Simulation summary

At the PBEsol level, PdNi3Ge4 [No. 6] (under uniaxial strain of -3% in the [100] direction) shows a cell parameter a of 5.262 Å, a b-axis lattice constant of 3.539 Å, a length of lattice vector c of 5.900 Å, a mass per unit volume of 8.658 g/cm^3, an average nearest-neighbor distance ⟨dNN⟩ of 2.357 Å and a shortest bond length from Ge to its first coordination sphere of 2.293 Å.
At the HSE06@PBE level, SnSi3O8 [Cmmm] (+1.12% shear strain between [010] and [001]) shows a calculated VBM–CBM gap of 5.50 eV.
According to PET-OMat-S (machine-learned potential), Mn2HgCd [No. 225] (under uniaxial strain of -2.4% in the [111] direction) has a mean atomic volume of 17.9 Å3/atom.
According to PBE, In3P2As [No. 8] (-3% biaxial strain parallel to (001)) has a calculated minimum direct band gap of 0.178 eV.
At the PBE level, cubic Laves phase CaNi2 (under 1.5 GPa) shows a cell parameter a of 7.166 Å, a mass per unit volume of 5.684 g/cm^3, an average nearest-neighbor distance ⟨dNN⟩ of 2.679 Å and a mean distance d_avg of the 6 nearest atoms from the Ni site of 2.534 Å. As measured, CaNi2 (cubic Laves phase, Fd-3m) at ambient pressure has a = 7.251 Å (powder, X-ray diffraction).
According to HSE06@PBE, Al4PAs3 [P-43m] (+2% uniaxial strain along [001], other dimensions held) has a calculated minimum direct band gap of 1.966 eV.
At the HSE06@PBE level, NaLi2F3 [No. 10] (-0.5% biaxial strain parallel to (010)) shows a calculated VBM–CBM gap of 9.90 eV.
At the PBEsol level, zinc silicon nitride [No. 160] shows a frequency of the lowest Γ-point optical mode (negative values denote imaginary frequencies) of 163.9 1/cm.
At the MS2 level, HfZrTi2O8 [No. 35] (under uniaxial strain of -1% in the [100] direction) shows a calculated minimum direct band gap of 2.783 eV.
According to PBEsol, body-centered cubic magnesium metal has a mean density of states in a window of roughly ±0.2 eV centred on EF of 0.424 states/eV per atom and a Fermi-surface average of vF of 11.30 10⁵ m/s.
At the PBE+U level, Ca4GdGe2Si [I4/mcm] shows a mean atomic volume of 27.1 Å3/atom.
According to PBEsol, W3MoO12 [No. 25] (+3% strain along [010], no Poisson relaxation) has a uniaxial stress (tension positive) of 9.654 GPa.
At the PBE+D3(BJ) level, AlB3N4 [No. 187] shows a mean atomic volume of 10.2 Å3/atom.
At the PET-OMat-S (machine-learned potential) level, HfSnO4 [No. 65] (+0.8% biaxial strain parallel to (100)) shows an E_strain of 2.452 meV per atom and an average in-plane normal stress (+ tensile, − compressive) of 3.801 GPa.
At the PBEsol level, Ta2Nb3VN6 [P3m1] (P3m1 order with 5% unlike pairs) shows a total energy with respect to the P3m1 configuration with 10% unlike-atom pairs of 0.807 meV per atom.
According to LAK, MnPdPtNi [No. 47] (under 16 GPa) has a DOS(EF) of 0.429 states/eV per atom, a Fermi-surface average of vF of 5.164 10⁵ m/s, a spin polarisation near the Fermi level of -18.14 % and a max. atomic spin moment ms of 3.889 μ_B.
According to GW (G0W0 from PBEsol), InGaS2 [P-6m2] has a calculated minimum direct band gap of 1.896 eV.
At the HSE06@PBE level, In2AlPAs2 [No. 8] (under 4.5 GPa) shows a calculated VBM–CBM gap of 1.96 eV.
At the PBE level, TiZr2O6 [No. 71] shows a mean atomic volume of 10.6 Å3/atom.
According to rev-vdW-DF2, W4S3Se5 [No. 156] (+1% biaxial strain parallel to (0001)) has a calculated VBM–CBM gap of 0.59 eV.
At the GW (G0W0 from PBE) level, BaCa2Sb2 [P-3m1] (on the lattice of BaCa2Bi2) shows a calculated minimum direct band gap of 2.349 eV.
According to PBEsol, Ca4Te3Se [No. 221] has an isotropic shear modulus μ (Hill approximation) of 26.98 GPa, a Young's modulus (Voigt–Reuss–Hill average) of 66.83 GPa, an elastic stiffness constant C11 of 98.37 GPa, an elastic stiffness constant C12 of 14.75 GPa and an elastic stiffness constant C44 of 19.97 GPa.
At the r²SCAN level, CsSnCl2Br perovskite [No. 123] (+3% biaxial strain in (001), no Poisson relaxation) shows a calculated VBM–CBM gap of 1.14 eV. In the lab, unstrained CsSnCl2Br (alloy, Pm-3m) shows a band gap of 2.42 eV (diffuse reflectance).
At the SevenNet-0 (machine-learned potential) level, LuFeAl2O6 [No. 155] (remark: not the ground state; without LO-TO splitting) shows a highest phonon wavenumber at q = 0 (without LO–TO splitting) of 736 1/cm.
At the SCAN level, NbPt2Te6 [No. 12] (remark: doubtful: the average over energy may be far from the value at the Fermi level itself, and can even change the other way) shows a mean density of states in a window of roughly ±0.2 eV centred on EF of 0.509 states/eV per atom.
According to PBE, 24R-carborundum [No. 160] (+2.4% biaxial strain in (0001), no Poisson relaxation) has an E_strain of 20.80 meV per atom and an average in-plane normal stress (+ tensile, − compressive) of 12.63 GPa.
According to r²SCAN, a freestanding sheet of In6TeSSe4 (in-plane uniaxial ε = +3.2%, ⊥ shortest lattice translation) (remark: doubtful) has an E_vac − E_VBM of 6.02 eV.
At the TPSS level, a sheet of HfSSe shows an EA of 5.03 eV.
At the MS2 level, NiAgCu2In2 [No. 187] shows a mean density of states in a window of roughly ±0.2 eV centred on EF of 0.327 states/eV per atom.
At the PBE+D3(BJ) level, InAlO2 [No. 107] (under 8 GPa) shows a mean atomic volume of 14.2 Å3/atom.
According to PBE, CsCuH4SO5 [Cm] has a mass per unit volume of 3.180 g/cm^3, an average nearest-neighbor distance ⟨dNN⟩ of 1.450 Å, a cell parameter a of 12.42 Å, a b-axis lattice constant of 5.869 Å, a length of lattice vector c of 4.737 Å and a lattice parameter β (conventional cell) of 109.0 °.
At the PBEsol level, In2BiBr [No. 44] (+0.75% biaxial strain parallel to (001)) shows a cell parameter a of 4.060 Å, a b-axis lattice constant of 4.510 Å, a length of lattice vector c of 13.24 Å, a mass per unit volume of 7.102 g/cm^3, an average nearest-neighbor distance ⟨dNN⟩ of 2.954 Å and a shortest bond length from Br to its first coordination sphere of 3.034 Å.